| Compound | Symmetry | System | experimental value | Theory | Remark | Calculated smallest direct gap [eV] |
|---|---|---|---|---|---|---|
| Al2NP | P3m1, No. 156 | - | - | B3LYP | - | 0.931 |
| ordered Cd0.2Hg0.8S | I-4m2, No. 119 | - | - | r2SCANh | - | 0.432 |
| GeSi3O8 | Immm | +6.75% shear strain between [010] and [100] | - | PBE0@PBE | - | 6.620 |
| B2AlAsSb2 | P3m1, No. 156 | - | - | PBE+D3(BJ) | - | 1.265 |
| Cs2LiInCl4 | P4mm, No. 99 | - | - | DFT-PBEsol | - | 3.224 |
| Cd5ZnS6 | P3m1, No. 156 | -1% biaxial strain in the (0001) plane | - | DFT-PBEsol | - | 1.109 |
| CdInAlO4 | R3m, No. 160 | +1.5% biaxial strain in the (0001) plane, other dimensions held | - | DFT-PBEsol | - | 1.046 |
| CdSnO2 | P2_1/m, No. 11 | at 8 GPa | - | PBE0@PBE | - | 1.867 |
| WMoS2Te2 | P3m1, No. 156 | +1.5% biaxial strain in the (0001) plane | - | PBE+D3(BJ) | doubtful: the gap is so narrow that the bands may be crossed or inverted | 1.177 |
| Ga4NPAs2 | I-4, No. 82 | +1% biaxial strain in the (001) plane | - | DFT-PBEsol | - | 0.317 |
| Cs2FCl | R-3m, No. 166 | +2.4% biaxial strain in the (0001) plane | - | DFT (LDA) | - | 4.615 |
| BN (boron nitride) | Fmm2, No. 42 | - | BN (hexagonal layered, P63/mmc): smallest direct gap = 6.36 eV (film, 300 K, photocurrent excitation spectroscopy) | mBJ | - | 6.329 |